First-principles data

Formula; Space group; Case; measured; Method; Result
BiGa2Al(BO3)4; C2; -; -; r2SCAN meta-GGA; bulk elastic modulus 194 GPa
YAl3Cl12; P3_112, trigonal; -; -; r²SCAN+rVV10; "crystallographic density Dx 2.09 g cm⁻³; energy relative to competing phases 39 meV atom⁻¹; cohesive energy Ec 3.99 eV/atom"
γ-copper(I) bromide; F-43m, cubic; -; -; r2SCAN meta-GGA; "modulus of rigidity 12 GPa; Young modulus 32 GPa"
BaCu4As3; P4/mmm, tetragonal; -; -; r2SCAN meta-GGA; "crystallographic density Dx 6.79 g cm⁻³; energy relative to competing phases 28 meV atom⁻¹; cohesive energy Ec 3.66 eV/atom; total density of states (TDOS) at EF 0.41 per eV per atom"
Lu6CoBi2; P-62m, hexagonal; -; -; DFT (PBEsol); average volume per atom 24.8 Å³/atom
AgPN2; I-42d, tetragonal; -; -; a thermal average over PBEsol's bands (fitted to HSE06's, with spin-orbit coupling); conductivity effective mass of holes from the HSE06 band structure 1.297 m_e
Sr4LaTi5O15; C2/m; (111) surface; -; r²SCAN+rVV10; surface energy γ 1.51 J m⁻²
Cu2ZnGeSe2S2; C2, monoclinic; -; Cu2ZnGeSe2S2 (alloy, I-4): band gap 1.69 eV (film, external quantum efficiency edge); HSE06 hybrid DFT; "calculated smallest direct band-gap energy Eg,dir 1.28 eV; calculated band gap with SOC 1.25 eV; crystallographic density Dx 4.95 g cm⁻³; energy relative to competing phases 11 meV atom⁻¹"
Li3In2; R-3m; -; volume 19.18 Å³/atom (diffraction); optB86b-vdW; average volume per atom 18.8 Å³/atom
Y2NiAlGe5; Amm2, orthorhombic; -; -; r²SCAN with the coupling to phonons; γ (r2SCAN, with SOC correction if any) 12.92 mJ/(mol K²)
MnCo5Ga4; R-3m, rhombohedral; (0001) surface; -; r2SCAN meta-GGA; surface energy γ 1.62 J m⁻²
sodium orthotellurate (Na6TeO6); R-3, rhombohedral; -; -; r2SCAN meta-GGA; average volume per atom 12.9 Å³/atom
Fe7Ni5; P4/mmm, tetragonal; double counting: fixed, bands: r2scan, kelvin: 600; -; r²SCAN+DMFT at 600 K with a fixed double counting; "relative change in ρ at one-tenth of the assumed scattering rate 7 %; paramagnetic PF (DMFT, 600 K) 0.1 μW/(cm K²); paramagnetic DMFT electronic thermal conductivity at 600 K 18.7 W m⁻¹ K⁻¹"
SrRh2B2; Fddd, orthorhombic; (100) surface; -; r2SCAN meta-GGA; WF 3.56 eV
Rh4Ge3As; Pm; -; -; phonons alone in r²SCAN, at 300 K; "r2SCAN electron mean free path at 300 K, including any spin-orbit correction 5.4 nm; phonon-limited electrical resistivity at 300 K 45.22 μΩ cm"
Ag2In2Te3S; C2; -; -; AMSET without the carriers' screening of phonons (r²SCAN's bands fitted to HSE06's, with spin-orbit coupling); electron drift mobility μ computed using AMSET at a carrier density of 10¹⁹ cm⁻³ and 600 K 193 cm²/(V s)